Simulation summary

HSE gives monoclinic strontium monoaluminate (P2_1) a computed direct gap E_g^dir of 6.04 eV. In experiments on it, the optical gap is 6.5 eV (onset of fundamental absorption in VUV spectra).
r2SCAN+rVV10 predicts that orthorhombic CsRbBr5Cl (Pmn2_1) has a ρ of 3.90 g cm⁻³, a formation energy with respect to competing phases of 1 meV per atom and a cohesive energy of 2.44 eV per atom.
r2SCAN+U+rVV10 predicts that monoclinic SrMnBr4 (P2/m) has a heat of formation of -1.77 eV per atom.
r²SCAN gives monoclinic Be4IBrF6 (Cm) a heat of formation of -2.84 eV per atom.
r²SCAN gives hexagonal cadmium(II) sulfide a largest principal effective mass of holes of 1.46 m_e, an energy separation between the highest and second-highest valence bands at the VBM k-point of 0.00 eV, a minimum direct CB1–CB2 splitting near the CBM of 1.50 eV and a minimum splitting between the top two valence bands near the VBM of 0.00 eV. Experiment gives it a hole mass of 0.8 m_e (wurtzite).
HSE predicts that tetragonal K2HgO2 (I4/mmm) has a computed direct gap E_g^dir of 3.71 eV.
r2SCAN+rVV10 gives rhombohedral KH3ClF3 (R3) a ρ of 1.79 g cm⁻³, a formation energy with respect to competing phases of 24 meV per atom and a cohesive energy of 3.32 eV per atom.
r²SCAN predicts that hexagonal calcium carbodiimide (P6_3/mmc) has a magnetic moment of 0.00 μB/atom.
the Bethe-Salpeter equation (on r2SCAN's bands, from G0W0's gap) gives glauberite sodium calcium sulfate (gap: G0W0) a computed lowest dipole-allowed excitonic transition energy (using the G_0W_0 gap) of 8.43 eV.
rev-vdW-DF2 predicts that tetragonal KCu2S2 (I4/mmm) has a heat of formation of -0.63 eV per atom.
HSE gives orthorhombic Sc2TeS2 (Immm) a computed electronic band gap of 1.61 eV.
r²SCAN predicts that trigonal Ca2MgTl3 (P-3m1) has a ρ of 7.36 g cm⁻³, a formation energy with respect to competing phases of 13 meV per atom, a cohesive energy of 2.40 eV per atom and a total density of states (TDOS) at E_F of 0.42 per eV per atom.